Simulation summary

Task: estimate the DFT (PBE) result for V4RuNi2Ge8 in P-4m2, No. 115.
Answer: formation energy per atom -0.1 eV per atom

Task: estimate the PBE+U result for EuFe6In6 in Immm, No. 71.
Answer: magnetization M 0.4 Bohr magnetons per atom

Q: What does HSE06 hybrid DFT give for scandium aluminate (ScAlO3) in R32, No. 155?
A: The theoretical energy gap is 6.4 eV.

Q: What does PBEsol+D3(BJ)+U give for ZnCdTe2 in P-4m2, No. 115 (+3.6% equibiaxial strain in (001), other strain components zero) (remark: without LO-TO splitting)?
A: The highest-frequency Γ mode without LO–TO splitting is 162 cm-1.

Q: What does r2SCAN meta-GGA give for diamond-cubic germanium in Fd-3m, No. 227?
A: The theoretical direct band gap is 0.371 eV.

Task: estimate the PW91 result for AgCuSn2 in P-3m1, No. 164.
Answer: DOS within ~0.2 eV of EF 0.361 states/eV per atom and mean Fermi velocity ⟨vF⟩ 10.21 10⁵ m/s

Q: What does DFT (PBEsol) give for Pb3HfTi2O9 in Cmmm, No. 65 (external pressure of 6 GPa)?
A: The theoretical energy gap is 2.0 eV.

Task: estimate the CHGNet 0.3.0 (machine-learned potential) result for Ti2Ag in I4/mmm, No. 139 (external pressure of 1.5 GPa) (remark: doubtful: it relaxed to a cell whose proportions differ from the given one's by over 8%).
Answer: mean atomic volume 17 Å³ per atom

Task: estimate the DFT (PBEsol) result for AlB2-type chromium diboride.
Answer: DOS within ~0.2 eV of EF 0.854 states/eV per atom, mean Fermi velocity ⟨vF⟩ 2.710 10⁵ m/s, spin polarisation near the Fermi level 56.22 %, maximum spin magnetic moment on a single atom 0.559 μB, isotropically averaged Drude plasma energy 5.696 eV and basal-plane Drude plasma energy ħω_p 5.242 eV
Measurements on CrB2 (P6/mmm) find an ordered moment of 0.5 μB (hexagonal C32 (AlB2-type), single crystal, for Cr, neutron scattering).

Task: estimate the HSE06@PBE result for CsKHCl in P4mm, No. 99.
Answer: theoretical direct band gap 4.302 eV

Task: estimate the EAM (force field) result for PtNiAgCu5 in Pmm2, No. 25 (uniaxially strained by +1.5% along [001]).
Answer: mean atomic volume 13 Å³ per atom

Task: estimate the r2SCAN meta-GGA result for ZrCoP in F-43m, No. 216.
Answer: elastic constant C44 83.74 GPa, Poisson's ratio (Voigt–Reuss–Hill average) 0.281, longitudinal wave speed cL in a polycrystal 6.767 km s⁻¹, transverse sound velocity vt of the polycrystalline aggregate 3.735 km s⁻¹ and elastic Debye temperature θD 499.7 K